{"formula": "tetragonal Mg₂CuSb₂ (100) surface", "sg": "I4̄2d", "case": "another termination", "xc": "r²SCAN", "surface energy [J m⁻²]": 0.72}
{"formula": "tetragonal Yb₂Pd₂Cd", "sg": "P4/mbm", "xc": "r2SCAN+rVV10", "remark": "the magnetic order is undecided", "largest atom-resolved magnetic moment [μB]": 0.28, "volume magnetization μ0M [T]": 0.06, "spin polarization ratio at the Fermi energy (absolute value) [%]": 72, "energy by which FM order is favored over the best competing order [meV per magnetic atom]": 1}
{"formula": "YGG (Y₃Ga₅O₁₂)", "xc": "r²SCAN", "magnetic moment [μB/atom]": 0.00}
{"formula": "orthorhombic LaAg₂", "sg": "Imma", "xc": "r2SCAN+rVV10", "V/N [Å^3/atom]": 23.8}
{"formula": "monoclinic La₂Ni₈In₂H", "sg": "C2/m", "case": "non-spin-polarized", "xc": "r²SCAN", "formation enthalpy [eV per atom]": -0.28}
{"formula": "orthorhombic BaCrO₄", "sg": "Pnma", "xc": "r2SCAN+U", "density [g/cm³]": 4.55, "ΔE vs. competing phases [meV atom⁻¹]": -171, "experiment": "density 4.498 g/cm³ (293 K)"}
{"formula": "monoclinic Ca₂YF₇", "sg": "C2", "case": "site: Ca1", "xc": "an estimate of Ce³⁺'s light (PBEsol ΔSCF and a learned potential's force constants, scaled to measurement)", "estimated Eem (Ce³⁺, 5d→4f) [eV]": 3.79}
{"formula": "rhombohedral HfNF", "sg": "R3̄m", "xc": "r2SCAN+D4", "formation enthalpy [eV per atom]": -2.76}
{"formula": "fourfold-coordinated F next to Sr in HfO₂ at Δμ(O) = −1 eV", "xc": "r2SCAN (Freysoldt)", "thermodynamic trap depth for the first electron [eV]": 0.000, "optical ionisation energy of the first captured electron [eV]": 0.000}
{"formula": "Ti2ON2", "sg": "Iba2", "xc": "r²SCAN", "magnetic moment [μB/atom]": 0.00}
{"formula": "sodium-doped SnSe with a dopant concentration of 10^19.9 cm⁻³, annealed at 275 °C after growth at 700 °C, an anion share of 1 and a hydrogen partial pressure of 10^−2.5 bar", "xc": "HSE (33% exact exchange)", "EA − EV [eV]": 0.00300}
{"formula": "cubic Li₂PtAs", "sg": "F4̄3m", "xc": "r2SCAN+rVV10", "formation enthalpy [eV per atom]": -0.68}
{"formula": "Cu3Au-type NiPt₃ (111) surface", "xc": "GGA-PBE", "work function φ [eV]": 5.48}
{"formula": "antifluorite Be₂B", "case": "compare: mixture", "xc": "BEEF-vdW", "BEEF-vdW formation energy [eV per atom]": 0.048, "σ(ΔEf) over the BEEF-vdW ensemble [eV per atom]": 0.113, "uncertainty in the energy above the competing-phase mixture [meV atom⁻¹]": 68, "fraction of ensemble samples in which its formation from the competing phases is energetically favourable [%]": 9, "experiment": "formation enthalpy -16.7 kcal/mol, or -0.241 eV/atom (298 K)"}
{"formula": "CdRh2S4", "sg": "Fd-3m", "xc": "r²SCAN", "formation enthalpy [eV per atom]": -0.69}
{"formula": "orthorhombic ZrAsTe (011) surface", "sg": "Immm", "xc": "r2SCAN+rVV10", "work function φ [eV]": 5.08}
{"formula": "Hg incorporated in a layer of Ga₁₉In₁₇N₃₆ 900 nm thick with a dopant density of 1e17 per cm³", "xc": "HSE06 with charge correction, band edges from PBE+U corrected to HSE06", "level position in the gap, Et − E_VBM [eV]": 0.7621}
{"formula": "GaSb:Cd ([Cd] = 10^20.45 cm⁻³, growth temperature 700 °C, anion share 0.75)", "xc": "HSE (33% exact exchange) with PBEsol spin-orbit shift", "EA − EV [eV]": 0.0128}
{"formula": "rhombohedral ThOCl", "sg": "R3̄m", "xc": "r2SCAN+rVV10", "formation enthalpy [eV per atom]": -3.18}
{"formula": "tetragonal Yb₂Cu₂In", "sg": "P4/mbm", "xc": "r²SCAN", "formation enthalpy [eV per atom]": -0.36}
{"formula": "tetragonal Tl₂Zn₃S₄", "sg": "P4̄m2", "xc": "r2SCAN+rVV10", "density [g/cm³]": 6.13, "ΔE vs. competing phases [meV atom⁻¹]": 43, "E_coh [eV per atom]": 3.20}
{"formula": "rhombohedral GeTa₂Se₂", "sg": "R3m", "xc": "r2SCAN+rVV10", "magnetic moment [μB/atom]": 0.00}
{"formula": "Na2SnO3", "sg": "C2/c", "xc": "r²SCAN", "density [g/cm³]": 4.90, "ΔE vs. competing phases [meV atom⁻¹]": -107, "E_coh [eV per atom]": 4.25}
{"formula": "rhombohedral Al₃IrO₆", "sg": "R3", "xc": "r²SCAN", "magnetic moment [μB/atom]": 0.00}
{"formula": "tetragonal Tl₂Cu₃AlSe₄", "sg": "P4₂/mcm", "xc": "r2SCAN+rVV10", "density [g/cm³]": 7.28, "ΔE vs. competing phases [meV atom⁻¹]": 23, "E_coh [eV per atom]": 3.65}
{"formula": "ReAl12", "sg": "Im-3", "case": "(310) surface", "xc": "r²SCAN", "surface energy [J m⁻²]": 1.32}
{"formula": "tetragonal Y₂Hf₂HO", "sg": "P4̄m2", "xc": "GGA-PBE", "density [g/cm³]": 7.54, "E_coh [eV per atom]": 5.39, "DOS at the Fermi level [per eV per atom]": 0.70}
{"formula": "4H-SiC, doped with 10^18.4 cm⁻³ Al, grown at 1650 °C with anion share 1 and 10^−1 bar of hydrogen", "xc": "r2SCAN", "remark": "hydrogen from H2 or its compound with the anion, whichever gives it the lower chemical potential; in holes, at the solubility limit", "log10 of the doping limit per cubic centimeter": 19.62}
{"formula": "3C-SiC:NV⁻ (Ge+Ge cap, strain (0, +0.6, 0)%, 0.9% C-13, 4.7% Si-29)", "xc": "r2SCAN hyperfine tensors", "nuclear-spin quantum memories per color center": 0.769}
{"formula": "trigonal Pb₂CdO₃", "sg": "P3̄", "xc": "r2SCAN+rVV10", "magnetic moment [μB/atom]": 0.00}
{"formula": "sulvanite-type Cu3TaSe4", "sg": "P-43m", "case": "neutral Se vacancy", "xc": "r²SCAN", "net magnetic moment of the vacancy supercell relative to the pristine supercell [μB]": 0.00}
{"formula": "tetragonal Pb₅Sn₄Te₁₀", "sg": "P4/m", "xc": "r²SCAN", "V/N [Å^3/atom]": 34.1}